Computed values

Compound; Space group; System; Theory; Remark; Formation energy [eV per atom]; experiment
intermetallic Au2In3Ag; R3m, No. 160; -; DFT-PBEsol; -; -0.18; -
AuCr2MnO4; C2/m; -; DFT-PBE; -; -1.36; -
In3Ga4As7 (indium gallium arsenide); R3m, No. 160; -; DFT-PBE; doubtful: it includes the strain energy of another functional's geometry; -0.26; -
GeMoCSn; P3m1; -; DFT-PBEsol; -; 0.77; -
PbSi4CGe4; R3m, No. 160; -; PET-MAD-S 1.6 (machine-learned potential); -; 0.41; -
barium indium niobate; P4/mmm, No. 123; -; DFT-PBE; -; -2.54; -
intermetallic PtCuAl2; P-3m1, No. 164; -; PET-OMAD-S (machine-learned potential); -; -0.45; -
ordered Ta0.5Nb0.5Co2; R-3m, No. 166; FM state; DFT (r2SCAN); doubtful: it includes the strain energy of another functional's geometry; -0.08; -
Sr2Pt5Mg5; Amm2; -; DFT-PBE; doubtful: it includes the strain energy of another functional's geometry; -0.59; -
gallium nitride; P-6m2, No. 187; -; PBE+D3; -; 0.36; GaN (P63mc): formation enthalpy -130 kJ/mol (a quantity whose measured values have been debated)
ordered Ta0.5Nb0.5W; C2/m, No. 12; C2/m atomic arrangement with 67% mixed pairs; DFT-PBEsol; -; -0.06; -
KInSTe; Pmm2; -; revPBE; -; -0.78; -
ScGa2BN4; Cm, No. 8; -; DFT (LDA); -; -0.96; -
MgCoTe4; P21/c; -; DFT-PBE; doubtful: it includes the strain energy of another functional's geometry; -0.26; -
W6CdSnSe6 (tungsten cadmium tin selenide); P-6, No. 174; -; LAK; doubtful: it includes the strain energy of another functional's geometry; -0.12; -
Na3SrYSe4 (sodium strontium yttrium selenide); P-43m, No. 215; -; DFT (LDA); doubtful: it includes the strain energy of another functional's geometry; -1.22; -